DFT results

Calculations on SiS [Pnma, no. 62] (spin-paired calculation) with r²SCAN+rVV10 yield a density of 2.59 g/cm³, a cohesive energy of 4.06 eV/atom and a states at Fermi level of 0.036 per eV per atom. In the lab, SiS (phase not stated) shows a density of 1.853 g/cm³ (288 K).
With HSE06, we obtain for RbNdW$_{2}$O$_{8}$ [C2/c, no. 15] (remark: 4f levels left out) a computed least direct gap of 5.31 eV.
Calculations on the (11$\bar{1}$) Li$_{2}$Ga$_{2}$TeSe$_{3}$ surface [C2, no. 5] with r²SCAN yield a surface energy of 0.41 J/m².
With r²SCAN, we obtain for CeMn4Al8 [I4/mmm] a shear modulus of 78 GPa and a Young's modulus of 180 GPa.
Calculations on RaMo(AsO$_{4}$)$_{2}$ [C2/m, no. 12] with r²SCAN+U yield a largest atomic moment of 1.10 μB, a magnetisation of 0.00 T and a lead of parallel spins over the best other order of -9 meV per magnetic atom.
Calculations on ScPdPt6 [P4/mmm] with r²SCAN yield a density of 17.73 g/cm³, an energy above competing phases of 5 meV/atom, a cohesive energy of 5.85 eV/atom and a states at Fermi level of 1.03 per eV per atom.
Calculations on RbAlS3 [Cc] with the Bethe-Salpeter equation (on r²SCAN's bands) yield a binding energy of the lowest singlet exciton by the Bethe-Salpeter equation of 1.816 eV, a separation of the lowest singlet from the first that isn't dark of 0.000 meV and a height of the lowest singlet exciton above the lowest triplet of 651.8 meV.
Calculations on CdSnSbP [Cc] with r²SCAN+rVV10 yield a magnetic moment of 0.00 μB per atom.
With r²SCAN, we obtain for the (311) Cu$_{2}$HfSn surface [Fm$\bar{3}$m, no. 225] a surface energy of 1.09 J/m².
With HSE06, we obtain for Ba$_{2}$YInTe$_{5}$ [Cmc2$_{1}$, no. 36] a volume of 36.9 Å³ per atom. In experiments on it, the volume is 35.49 Å³/atom (153 K, diffraction).
Calculations on Pb7Ti12SnO32 [Cm] (start: r²SCAN) with GW (G0W0 from r²SCAN) yield a computed band gap of 3.11 eV.
Calculations on the (100) Ca$_{3}$Ga$_{2}$P$_{4}$ surface [C2/c, no. 15] with r²SCAN+rVV10 yield a surface energy of 0.83 J/m².